Simulation summary

According to PET-MAD-S 1.6 (machine-learned potential), triclinic CuPS3 (P1, triclinic) has an average volume per atom of 21.3 Å^3/atom. At the LDA level, triclinic KHSeO3 (potassium biselenite) (P-1, triclinic) shows an average volume per atom of 12.6 Å^3/atom. According to PBEsol, orthorhombic Y2S3 (diyttrium trisulfide) (Fddd, orthorhombic) has an average volume per atom of 25.0 Å^3/atom. In the lab, Y2S3 (P21/m) shows a volume of 23.57 Å³/atom (293 K, diffraction). According to r2SCAN, PdIn5 (P4/mmm) (+1.5% uniaxial strain along [110]) has an average volume per atom of 25.2 Å^3/atom.